Simulation summary

crystal  space group  system  theory  remark  result  experiment
LaAgO3  Pm-3m  -  PBE  doubtful: it includes the strain energy of another functional's geometry  E_f -1.5 eV/atom  -
WP2  Cmc21  +2.4% biaxial strain in the (001) plane  PBE  -  average volume per atom 15 A^3/atom  unstrained WP2 (Cmc21): volume = 14.64 Å³/atom (diffraction)
MoS2  -  sheet, -0.8% uniaxial strain in its plane, at right angles to a shortest lattice vector  LDA  -  lowest q = 0 optical phonon frequency ν_opt (minus sign if imaginary) 290.1 cm⁻¹  -
BaSrZrHfO6  Pmmm  at 5 GPa  PBEsol  -  average volume per atom 14 A^3/atom  -
BaAl2PbO6  P4/mmm  -  PW91  -  average volume per atom 12 A^3/atom  -
Pt2SSe2Te  P3m1  -  LDA  -  density of states N(E) averaged over approximately E_F ± 0.2 eV 0.508 states/eV per atom  -
Ga5Al3Se8  P3m1  +2% biaxial strain in the (0001) plane  r²SCAN+D3(BJ)  -  length of lattice vector a 3.825 Å; c-axis lattice parameter 32.01 Å; calculated density 4.346 g/cm3; mean distance to the closest neighbouring atom 2.468 Å; shortest Al–neighbor distance in the first coordination shell 2.460 Å; largest Al–ligand distance in the first coordination shell 2.484 Å  -
Ti2Pt2GeSi  R3m  +0.8% biaxial strain in the (0001) plane  PBE  -  hole conductivity effective mass (directional harmonic mean) 0.696 mₑ; E_strained − E_unstrained 1.749 meV per atom; average in-plane stress (tensile positive) 2.308 GPa  -
CdZn4SSe4  Imm2  +3.6% shear strain between [001] and [100]  r2SCAN  -  calculated minimum direct energy gap 1.657 eV  -
tantalum(V) oxide  Pmmn  -  PBEsol  -  calculated minimum direct energy gap 2.725 eV  Ta2O5 (Amm2): band gap = 4.0 eV (powder, diffuse reflectance)
hafnium disulphide  P4_2/nmc  -  GW (G0W0 from LDA)  -  calculated minimum direct energy gap 1.507 eV  -
CoCuIn2  P4/mmm  -  r2SCAN  not the ground state  net magnetic moment μ 0.2 μ_B/atom  -
Mg4Ni6SbO12  P1  -  PBE+U  -  E_f -1.3 eV/atom  -
GeSn2N4  Pm  -  PBEsol  -  lowest q = 0 optical phonon frequency ν_opt (minus sign if imaginary) -97.11 cm⁻¹  -
NbNi2In  P4/mmm  -  PBE  -  average volume per atom 16 A^3/atom  -
rock-salt ZrN  Fm-3m  -  rSCAN  -  density of states N(E) averaged over approximately E_F ± 0.2 eV 0.317 states/eV per atom; mean Fermi velocity ⟨v_F⟩ 10.62 10⁵ m/s  -
HgZnS2  P6_3mc  at 4.5 GPa  GLLB-SC  -  hole conductivity effective mass (directional harmonic mean) 0.348 mₑ  -
CuI2  P42/nmc  -  r²SCAN+D3(BJ)  -  elastic tensor component C33 20.73 GPa; elastic tensor component C44 9.32 GPa; ν_H 0.339  -
Ni5FeSn2  Amm2  at 15 GPa  r2SCAN  -  density of states N(E) averaged over approximately E_F ± 0.2 eV 0.614 states/eV per atom; spin polarization P close to the Fermi level -21.48 %; highest spin moment of any atom 2.742 μ_B  -
NaBeAs  F-43m  -  PBE  -  effective mass of electrons 0.37 mₑ  -
MgSc2S4  Fd-3m  -  rVV10  -  hole conductivity effective mass (directional harmonic mean) 0.557 mₑ  -
Ca4NSbBr2  I-4m2  at 2 GPa  revPBE+D3(BJ)  -  average volume per atom 25 A^3/atom  -
Co2Cu  I4/mmm  -  PBE  -  lowest q = 0 optical phonon frequency ν_opt (minus sign if imaginary) 162.7 cm⁻¹  -
Sn2Ge5Se7  C2/m  -1% uniaxial strain along [001]  PBEsol  -  E_strained − E_unstrained 0.455 meV per atom; uniaxial normal stress (compression negative) -0.586 GPa  -